DFT results

Ag2O, slab model of the (111) surface, ~8 Å thick, outermost O replaced by S by DFT-LDA => ionization potential 5.6 eV
Pd2Zn (space group Pnma), neutral Pd vacancy (site 1 of 2), 24-atom cell by DFT (PBE) => density of states within about 0.4 eV of the Fermi energy 0.367 states/eV per atom
AuCu2Sn3 (space group P-1) by DFT (PBEsol) => a 4.192 Å, b 5.177 Å, unit-cell parameter c 11.08 Å
MgZnSe2 (space group P4/mmm) by r2SCAN+SOC => density of states within about 0.4 eV of the Fermi energy 0.076 states/eV per atom
ordered LiTa0.5Nb0.5O3 (space group R-3), (11-20) surface, 10.4 Å slab by HSE06@PBE (remark: doubtful: the cells may differ in a second way, such as a distortion that only some of them made, so their differences needn't come from the stated change) => ionization potential 8.0 eV
SiO2 (space group Cc), (010) surface, 8.7 Å slab by PBE+D3 (remark: doubtful: it includes the strain energy of another functional's geometry) => surface energy per unit area 1.8 J/m²; vs observed: SiO2 (phase not stated): mean surface energy 0.287 J/m²
θ-CuGa2 (space group P4/mmm), (001) surface, 11.5 Å slab by DFT (PBEsol) => calculated energy band gap 0.0 eV
HgZn3Se2Te2 (space group Pmm2), neutral Zn-on-Hg antisite, 32-atom cell, from the pure elements by DFT (PBEsol) => formation enthalpy -0.7 eV
In2TaVO8 (space group Amm2) by r2SCAN meta-GGA (remark: doubtful) => electron effective mass 2.47 m_0
HfZr2TiO8 (space group I-4), neutral Hf vacancy, 48-atom cell by r2SCAN meta-GGA => total magnetic moment per cell 4 μB, max. atomic spin moment m_s 0.743 μB
baddeleyite TiO2, (001) surface, 7.4 Å slab by HSE06 hybrid DFT => ionization potential 8.7 eV; vs observed: TiO2 (P42/mnm): ionisation energy 7.57 eV (single crystal, (001) face, UPS work function plus XPS valence-band edge)
ordered Sb2Se2.5S0.5, 2D form by MACE-MPA-0 (machine-learned potential) (remark: doubtful: the cell and its end members may not have kept one structure) => E_mix (reference: Sb2S3 and Sb2Se3 sheets of the same type) -0.702 meV atom⁻¹